| Crystal | Symmetry | Case | Theory | Remark | Result | experiment |
|---|---|---|---|---|---|---|
| monoclinic BiSbSeTe₂ | C2/m | +1.5% biaxial strain in the (100) plane | PBE+D3(BJ) | - | first-shell Te bond distance (max.) 3.082 Å; out-of-plane strain ε_⊥ for the (100) orientation -1.650 % | - |
| α-germanium monotelluride | - | +0.8% biaxial strain in the (0001) plane | DFT-PBEsol | - | out-of-plane strain ε_⊥ for the (0001) orientation -0.720 % | - |
| trigonal LaBiSc₂O₆ | P3̄m1 | - | DFT-PBE | doubtful: it includes the strain energy of another functional's geometry | E_f -2.9 eV per atom | - |
| cubic MoTi | Pm3̄m | - | DFT-PBE | - | N(E) within ~0.2 eV of E_F 1.677 states/eV per atom; mean magnitude of the group velocity on the Fermi surface 4.347 10⁵ m/s | - |
| cubic Ge₃N₄ (germanium(IV) nitride) | I4̄3d | - | HSE06@PBE | - | theoretical lowest direct band-gap energy E_dir 3.390 eV | - |
| CePtSi2 | Cmcm | - | CHGNet 0.3.0 (machine-learned potential) | - | cell volume per atom 19 Å³/atom | volume = 18.99 Å³/atom (diffraction) |
| ZnSe (zinc(II) selenide) | - | +2.4% uniaxial strain along [110], other dimensions held | DFT-PBE | - | electron effective mass m* 0.09 m_0 | unstrained ZnSe (F-43m): electron mass = 0.13 m_e |
| tetragonal HfSi₅N₈ | I4̄ | - | MACE-MPA-0 (machine-learned potential) | - | min. optical phonon freq. at Γ (imag. as negative) 45.49 1/cm | - |
| monoclinic Gd₂NiRuO₆ | P2₁/c | - | PBE+U | - | lattice parameter along the a axis 5.359 Å; unit-cell edge length b 5.786 Å; unit-cell parameter c 9.334 Å; conventional unit-cell parameter β 124.8 deg | - |
| trigonal Al₅GaP₆ | P31m | -1.6% biaxial strain in the (0001) plane | GFN1-xTB (tight binding) | without LO-TO splitting | highest Γ-point phonon frequency 406 1/cm | - |
| MnSnO3 | R3c | - | DFT (r2SCAN) | not the ground state; doubtful: it includes the strain energy of another functional's geometry | E_f -1.9 eV per atom | - |
| TaTe₂ (tantalum ditelluride) | - | nanosheet, +3% biaxial strain in its plane | DFT (r2SCAN) | - | work function 5.1 eV | - |
| Bi2Sb2Te3Se3 | - | sheet, -0.8% biaxial strain in its plane | DFT-PBEsol | - | CBM depth below vacuum 4.9 eV | - |
| orthorhombic FeCoPtNi | Pmmm | - | MACE-MPA-0 (machine-learned potential) | without LO-TO splitting | highest Γ-point phonon frequency 227 1/cm | - |
| Rb6TiVO7 | Pc | - | PBE+U | - | total magnetic moment per atom 0.1 μ_B/atom | - |
| hexagonal Ag₄CTe₆O | P6̄2m | - | SevenNet-0 (machine-learned potential) | - | E_f 0.2 eV per atom | - |
| K2CaC2O6 | R-3m | -3% biaxial strain in the (0001) plane | PBEsol+D3 | - | electron effective mass m* 0.82 m_0 | - |
| 2H-silicon carbide | P6₃mc | - | BLYP | - | electron effective mass m* 0.39 m_0 | SiC (phase not stated): electron mass = 0.6 m_e |
| rhombohedral Li₂HfMoO₆ | R3 | -0.5% uniaxial strain along [0001] | DFT-PBEsol | - | lattice parameter along the a axis 5.155 Å; unit-cell parameter c 13.70 Å; ρ 6.074 g/cm3; mean nearest-neighbour distance 1.941 Å; minimum first-shell distance around O 1.843 Å; first-shell O bond distance (max.) 2.173 Å | - |
| NbTiSi4 | C2/m | - | MACE-MPA-0 (machine-learned potential) | - | cell volume per atom 15 Å³/atom | - |
| monoclinic KNaTiO₃ | C2/c | +3% uniaxial strain along [010], other dimensions held | PET-OMAD-S (machine-learned potential) | - | strain energy per atom 3.579 meV/atom; uniaxial stress σ (positive in tension) 2.577 GPa | - |
| monoclinic Zr₂WMoS₈ | Pm | +2% biaxial strain in the (001) plane | PBE+D3(BJ) | - | N(E) within ~0.4 eV of E_F 0.569 states/eV per atom; strain energy per atom 9.564 meV/atom; mean biaxial stress (tension positive) 4.047 GPa | - |
| sulvanite-type Cu3TaS4 | P-43m | - | GW (G0W0@PBEsol) | - | theoretical lowest direct band-gap energy E_dir 3.017 eV | - |
| TiSiO4 | Pnc2 | -2% biaxial strain in the (001) plane | DFT-PBE | - | first-shell Si bond distance (max.) 1.910 Å; out-of-plane strain ε_⊥ for the (001) orientation 1.791 % | - |
| GeSiO4 | P-3m1 | - | PBE0@PBE | - | theoretical lowest direct band-gap energy E_dir 6.402 eV | - |
| rhombohedral B₂NP | R3m | - | GFN1-xTB (tight binding) | without LO-TO splitting | highest Γ-point phonon frequency 953 1/cm | - |
| orthorhombic IrMoO₅ | Amm2 | +0.8% biaxial strain in the (001) plane | DFT (r2SCAN) | - | N(E) within ~0.2 eV of E_F 0.251 states/eV per atom | - |
| monoclinic Cd₃STe₂ | Cm | +2.4% biaxial strain in the (001) plane | r²SCAN+rVV10 | - | theoretical band gap E_g 0.6 eV | - |
| HfTi3Si2Ge2 | Pm | - | PET-OMAD-S (machine-learned potential) | without LO-TO splitting | highest Γ-point phonon frequency 391 1/cm | - |
| rhombohedral MoAsBr | R3m | at 1 GPa | DFT (LDA) | - | cell volume per atom 19 Å³/atom | - |
| Cr3FeSi4 | R3 | - | DFT-PBEsol | doubtful | total magnetic moment per atom 0.3 μ_B/atom | - |
| trigonal Ti₃Pt₃Ge₂Si | P3m1 | - | DFT-PBE | - | theoretical band gap E_g 0.9 eV | - |